Computed values

Within PET-OMat-S (machine-learned potential), Nb₂SC MAX phase is found to have an E_form of -0.82 eV/atom. rhombohedral FeCu₂Al₄ intermetallic [R3m, rhombohedral] (R3m order with 75% unlike pairs) was studied in GGA-PBEsol, where its E_form equals -0.25 eV/atom. PdNi2Sn [P4/mmm] was studied in r²SCAN, where its E_form equals -0.22 eV/atom. Within SevenNet-l3i5 (machine-learned potential), rhombohedral iron platinum [R3̄m, rhombohedral] is found to have an E_form of -0.13 eV/atom. When FePt (P4/mmm) is measured, the formation enthalpy is -46 kJ/mol (high-temperature direct synthesis calorimetry). tetragonal MnIrCoAl intermetallic [P4₂22, tetragonal] was studied in SevenNet-0 (machine-learned potential), where its E_form equals -0.45 eV/atom. monoclinic C₁₆H₂₄Br₄CuN₂ [C2, monoclinic] was studied in rVV10, where its E_form equals -0.25 eV/atom. Within DFT-LDA, Bi2SSe2 [R3m] is found to have an E_form of -0.38 eV/atom. trigonal SnMn₃STe₃ [P3m1, trigonal] was studied in SevenNet-l3i5 (machine-learned potential), where its E_form equals -0.16 eV/atom. Within r2SCAN-L, rhombohedral Pb₃GeSi₁₀ [R3m, rhombohedral] (remark: doubtful: it includes the strain energy of another functional's geometry) is found to have an E_form of 0.28 eV/atom. FePS4 [C2/m] was studied in DFT-LDA (remark: doubtful: it includes the strain energy of another functional's geometry), where its E_form equals -0.59 eV/atom. Ga5NAs2Sb2 [R3m] was studied in MACE-MPA-0 (machine-learned potential), where its E_form equals -0.06 eV/atom. Within GGA-PBEsol, tetragonal gadolinium platinum silicide Gd₂Pt₅Si₂ [P4/mmm, tetragonal] is found to have an E_form of -1.10 eV/atom.